rock-salt niobium(IV) carbide
functional: RPBE
density of states within about 0.4 eV of the Fermi level: 0.378 states/eV per atom

CrSeTe (space group P3m1), sheet, 2 layers
functional: vdW-DF-cx
remark: doubtful
work function: 5.14 eV

niobium mononitride, thin film exposing the (11-20) face, about 7 Å thick, with Ta for the outermost Nb
functional: optB86b-vdW
density of states within about 0.2 eV of the Fermi level: 0.550 states/eV per atom

ordered SnS1.5Te0.5 (space group Imm2), (110)-oriented surface, 5.4 Å film
functional: PBEsol
electron affinity: 4.72 eV

MgCdZn3O5 (space group Cm)
functional: PBEsol
formation energy: -1.62 eV per atom

InGaAs2 (space group P3m1), (11-20) surface, 10.3 Å film
functional: PBE
remark: doubtful: it includes the strain energy of another functional's geometry
surface energy: 0.37 J/m²

C11b FeAl2, Sn_Al center, 1 in 18
functional: PBE
net spin moment of the cell: 1 μB
largest spin moment on one atom: 0.200 μB

ZrMoSe2Te2 (space group Pm), 2D slab, 1 layer
functional: r2SCAN+rVV10
mean distance to the nearest neighbour: 2.664 Å
height between the outermost atoms: 4.052 Å
lattice constant a: 3.228 Å
lattice constant b: 6.465 Å

ordered Sb2S1.5Te1.5 (space group Cm)
functional: MACE-MPA-0+D3(BJ) (machine-learned potential)
lowest optical phonon at the zone centre (negative if imaginary): 45.56 cm⁻¹

Hf2Ti4C3N3 (space group P1), neutral H_i center, 24-atom cell, from the pure elements
functional: PET-OMat-S (machine-learned potential)
formation energy: 1.27 eV

lithium gallium oxide (space group P41212), (001)-oriented surface, 6.4 Å film
functional: SevenNet-l3i5 (machine-learned potential)
surface energy: 1.28 J/m²

ferroelectric sodium nitrite, (100)-oriented surface, 5.3 Å film
functional: HSE06@PBE
calculated smallest direct gap: 4.411 eV
expt.: bulk NaNO2 (Imm2): optical gap = 3.14 eV (293 K)

GaAl2Sb3 (space group P3m1), neutral Sb_Al center (site 4 of 4), 36-atom cell, from the pure elements
functional: r²SCAN
remark: doubtful
formation energy: 1.96 eV

ScInN2 (space group P4/mmm)
functional: HSE06
calculated band gap: 1.54 eV

HfSnS2Se2 (space group P2/m), 2D slab, 2 layers
functional: PBE+D3(BJ)
mean distance to the nearest neighbour: 2.608 Å
height between the outermost atoms: 9.219 Å
mean spacing of the layers: 5.978 Å

NiAs-type titanium(II) sulfide, (10-10)-oriented surface, 8.5 Å film
functional: r²SCAN
surface energy: 1.19 J/m²

scheelite-type zirconium orthogermanate
functional: PBE
volume: 10.7 Å³ per atom
expt.: volume = 10.41 Å³/atom (diffraction)

NiFe (space group P4/mmm), (110)-oriented surface, 6.9 Å film
functional: PBEsol
surface energy: 2.66 J/m²

ordered Sc0.6Al0.4N (space group C2/m)
functional: PBE
hole mass (harmonic mean over directions): 0.425 m_e
shear modulus (Hill average): 150.9 GPa
Young's modulus (Hill average): 364.7 GPa

carbon (space group Fmmm), 2D slab, 4 layers
functional: LDA
cleavage energy: 0.12 J/m²

MgZnLa4O8 (space group Cmmm)
functional: SevenNet-l3i5 (machine-learned potential)
volume: 14.0 Å³ per atom

TaTiB2 (space group R-3m), (10-10)-oriented surface, 4.7 Å film
functional: PBE
surface energy: 3.69 J/m²

Cd18TeSe17 (space group R3m)
functional: PBEsol
calculated widest gap near the Fermi level: 0.458 eV
calculated gap between filled and empty levels: 0.458 eV

Ni3Ag (space group Pm-3m)
functional: PBEsol
magnetic moment: 0.37 μB per atom

InGaAsSb (space group Pm), S_Sb center (next to 3 Ga and 1 In), 25% S
functional: optB88-vdW
calculated gap between filled and empty levels: 0.000 eV

WO3 (space group Pm-3m), neutral Ar interstitial, 32-atom cell, O-rich
functional: r²SCAN
formation energy: 1.89 eV

MgCdHgTe3 (space group C222)
functional: PBE+D3
volume: 34.0 Å³ per atom

ordered Ge0.5Si2.5N4 (space group R-3m), neutral V_Si center (6-fold site), 28-atom cell
functional: PBE
remark: doubtful: the moment doesn't fit the electron count, so bands are partly filled on this k-mesh
calculated widest gap near the Fermi level: 1.609 eV
calculated gap between filled and empty levels: 0.000 eV

ordered Si0.5Ge0.25Sn0.25 (space group P-4m2), neutral Li_i center, 32-atom cell, from the pure elements
functional: PBE
remark: doubtful: it includes the strain energy of another functional's geometry
formation energy: 0.42 eV

ordered Ga0.5Al0.5N (space group P3m1), (11-20)-oriented surface, 7.9 Å film
functional: PBEsol+D3(BJ)
ionization energy: 5.76 eV

Si4H, 2D slab, with F for the outermost H
functional: SCAN
calculated band gap: 1.10 eV

2H-tin(IV) sulfide
functional: revPBE+D3(BJ)
electron effective mass: 0.32 electron masses